Simulation summary

Calculations on zinc-blende GaP (F-43m) (on the r2SCAN structure) with r2SCAN0 yield a calculated band gap of 3.1 eV. Experimentally, it has a band gap of 2.24 eV (300 K).
Calculations on NaCl-type BaO with HSEsol yield a calculated band gap of 3.1 eV. As measured, it has a band gap of 4.0 eV (rocksalt).
With B3LYP, we obtain for PtSe₂ (P3̄m1) (remark: it relaxed far from the starting structure) a highest Γ-point phonon frequency including LO-TO splitting of 231 cm-1.
Calculations on RbBO₂ (R3̄c) with revPBE yield a mean atomic volume of 18 A^3/atom. Experimentally, it has a volume of 16.12 Å³/atom (293 K, diffraction).
With r2SCAN+D4, we obtain for CsTmZnTe₃ (Cmcm) a mean atomic volume of 35 A^3/atom. In experiments on CsTmZnTe3 (Cmcm), the volume is 34.86 Å³/atom (153 K, diffraction).
Calculations on Ba₆SbB₃S₁₂ (P2₁/c) with r²SCAN yield a calculated band gap of 2.9 eV.
With PBE0, we obtain for monazite-type PbCrO₄ an incompressibility of 32 GPa. When it is measured, the bulk modulus is 57 GPa (powder, 295 K, X-ray diffraction in a diamond cell).
With revPBE, we obtain for NaInSe₂ (R3̄m) a calculated band gap of 1.0 eV.